Computed values

r²SCAN predicts that HfTiC2 (P4/mmm, no. 123) has an atomic volume of 11.4 Å^3/atom.
r²SCAN gives FePtAl2 (P4/mmm, no. 123) an atomic volume of 13.5 Å^3/atom.
r2SCAN+rVV10 predicts that Rb4RhTeCl12 (P4/mmm, no. 123) has an atomic volume of 27.3 Å^3/atom.
r2SCAN+rVV10 gives K4CeY3Te8 (R-3m) an atomic volume of 35.6 Å^3/atom.
r2SCAN+rVV10 gives C7H3Br2NO5 (P21/c, no. 14) an atomic volume of 12.4 Å^3/atom.
r2SCAN+U predicts that Mn7CrO16 (P2/m, no. 10) has an atomic volume of 11.0 Å^3/atom.
r²SCAN gives Pd2PtAs (Cmcm, no. 63) an atomic volume of 15.6 Å^3/atom.
r²SCAN gives MgCuAu4 (C2/m, no. 12) an atomic volume of 16.5 Å^3/atom.
r2SCAN+U predicts that Tl2InUI6 (R3, no. 146) has an atomic volume of 48.5 Å^3/atom.
r2SCAN+U gives GdFeO3 (Pnma) an atomic volume of 11.5 Å^3/atom. Measurements on it find a volume of 11.50 Å³/atom (diffraction).
r²SCAN predicts that TiVGa2 (P4/mmm, no. 123) has an atomic volume of 14.8 Å^3/atom.
r²SCAN predicts that MgBeS2 (P-4m2, no. 115) has an atomic volume of 18.3 Å^3/atom.
r2SCAN+U gives Fr2Li2CoO4 (P-1) an atomic volume of 17.5 Å^3/atom.
r²SCAN gives RbLiOs2O8 (C2/m, no. 12) an atomic volume of 16.9 Å^3/atom.
r²SCAN gives FeTh2Se5 (C2/c, no. 15) an atomic volume of 24.7 Å^3/atom.
r2SCAN+U predicts that Fe2Mo3O12 (Pbcn, no. 60) has an atomic volume of 16.6 Å^3/atom.
r²SCAN gives Sr2RhAu3Sn4 (P-4m2) an atomic volume of 24.4 Å^3/atom.
r²SCAN predicts that Hf6CuBi2 (P-62m, no. 189) has an atomic volume of 21.6 Å^3/atom.
r²SCAN predicts that Sr5In5Sn (P-6m2, no. 187) has an atomic volume of 32.8 Å^3/atom.
r2SCAN+rVV10 predicts that TeSe (Pmmn, no. 59) has an atomic volume of 33.8 Å^3/atom.
r2SCAN+rVV10 gives NbRuTe (R-3m, no. 166) an atomic volume of 22.9 Å^3/atom.
r2SCAN+rVV10 gives Fr4CrTe4 (I-42m, no. 121) an atomic volume of 49.4 Å^3/atom.
r²SCAN gives La2CoSi2 (C2/m, no. 12) an atomic volume of 22.2 Å^3/atom.
r²SCAN predicts that Sc2W3Si4 (P21/c, no. 14) has an atomic volume of 15.5 Å^3/atom.
r2SCAN+rVV10 gives C12H13Cl3O (P21) an atomic volume of 10.5 Å^3/atom.
r²SCAN predicts that CdP6N12H4 (Cmce, no. 64) has an atomic volume of 10.0 Å^3/atom.
r2SCAN+rVV10 predicts that V2MoSe6 (C2/m) has an atomic volume of 20.6 Å^3/atom.
r²SCAN predicts that Zr2FeGe (P21/m, no. 11) has an atomic volume of 18.2 Å^3/atom.
r²SCAN predicts that Th2CoNiSi4 (Amm2, no. 38) has an atomic volume of 17.2 Å^3/atom.
r²SCAN gives CrPd9Ga2 (P4/mmm, no. 123) an atomic volume of 14.7 Å^3/atom.
r2SCAN+U gives Rb3V(PO4)2 (P-3m1, no. 164) an atomic volume of 14.6 Å^3/atom.
r²SCAN gives Co6ZnGa5 (Cmmm, no. 65) an atomic volume of 11.7 Å^3/atom.